In experiments on BiAsO4 (phase not stated), the formation enthalpy is -795.21 kJ/mol (298.15 K). Within r²SCAN+rVV10, α-BiAsO<sub>4</sub> is found to have a formation energy of -1.49 eV/atom. GaCo<sub>4</sub>Fe (P3m1) was studied in r²SCAN, where its formation energy equals -0.14 eV/atom. Within r²SCANh, GeSiS<sub>4</sub> (I-4) is found to have a formation energy of -0.59 eV/atom. Within HSE, InSr<sub>3</sub>P<sub>3</sub> (Pnma) is found to have a formation energy of -1.07 eV/atom. Ni9SiSb2 (R-3m) was studied in r²SCAN, where its formation energy equals -0.16 eV/atom. Within r²SCAN, Ru<sub>2</sub>BiO<sub>7</sub> (I2<sub>1</sub>2<sub>1</sub>2<sub>1</sub>) is found to have a formation energy of -0.98 eV/atom. SnFeAg<sub>2</sub>Te<sub>4</sub> (I-42m) was studied in r²SCAN, where its formation energy equals -0.13 eV/atom. AlGaNiO<sub>4</sub> (Imma) was studied in r²SCAN, where its formation energy equals -2.30 eV/atom. Bi<sub>3</sub>AsTe<sub>6</sub> (R3m) was studied in HSE, where its formation energy equals -0.17 eV/atom. Mg3MnTe4 (P-3m1) was studied in r²SCAN, where its formation energy equals -0.88 eV/atom. MnInAlS4 (I-4) was studied in r²SCAN+rVV10, where its formation energy equals -1.03 eV/atom. Within r²SCAN, SnIn<sub>2</sub>ZnO<sub>6</sub> (R3) is found to have a formation energy of -1.77 eV/atom. Within r²SCAN, In<sub>2</sub>AgY (I4/mmm) is found to have a formation energy of -0.47 eV/atom. Nd11Au4In9 (Cmmm) was studied in r²SCAN, where its formation energy equals -0.74 eV/atom. AlInAg<sub>2</sub>Te<sub>4</sub> (I-4) was studied in rev-vdW-DF2, where its formation energy equals -0.26 eV/atom. Cd<sub>2</sub>GeSe<sub>4</sub> (I-4) was studied in r²SCAN+rVV10, where its formation energy equals -0.55 eV/atom. CuMg2InSe4 (Cm) was studied in r²SCAN+rVV10, where its formation energy equals -0.96 eV/atom. Within r²SCAN+rVV10, Au<sub>2</sub>Sb (P-3m1) is found to have a formation energy of 0.04 eV/atom. YLi<sub>5</sub>S<sub>4</sub> (P2/m) was studied in r²SCAN, where its formation energy equals -1.74 eV/atom. Within r²SCAN+rVV10, AlNi<sub>6</sub>Te<sub>2</sub> (I4mm) is found to have a formation energy of -0.27 eV/atom. Experiment gives GeO2 (P42/mnm) a formation enthalpy of -580.1 kJ/mol (298.15 K). rutile GeO<sub>2</sub> was studied in r²SCAN+rVV10, where its formation energy equals -1.90 eV/atom. Within rev-vdW-DF2, SrAg4Sb2 (R-3m) is found to have a formation energy of -0.31 eV/atom. Ir<sub>2</sub>Hf<sub>3</sub>Y (Pmc2<sub>1</sub>) was studied in r²SCAN, where its formation energy equals -0.81 eV/atom. Ni<sub>4</sub>Sb<sub>3</sub>Te<sub>5</sub> (R3) was studied in r²SCAN+rVV10, where its formation energy equals -0.20 eV/atom. Within r²SCAN, La2Ce2O7 (Fd-3m) is found to have a formation energy of -3.69 eV/atom. MoMgLuNaO<sub>6</sub> (P2<sub>1</sub>) was studied in r²SCAN, where its formation energy equals -2.79 eV/atom. Within r²SCAN+rVV10, Ag3SbSe4 (I-42m) is found to have a formation energy of -0.12 eV/atom. Zn<sub>2</sub>Na<sub>2</sub>Si<sub>2</sub>O<sub>7</sub> (Ama2) was studied in HSE, where its formation energy equals -2.31 eV/atom. Within r²SCAN, ilmenite NaSbO<sub>3</sub> is found to have a formation energy of -1.79 eV/atom. Within rev-vdW-DF2, tetradymite (Bi<sub>2</sub>Te<sub>2</sub>S) (R-3m) is found to have a formation energy of -0.30 eV/atom. Within r²SCAN, CuSc<sub>2</sub>Si<sub>3</sub> (Fmmm) is found to have a formation energy of -0.65 eV/atom. Zn<sub>2</sub>SiS<sub>4</sub> (I-42m) was studied in r²SCAN, where its formation energy equals -0.88 eV/atom.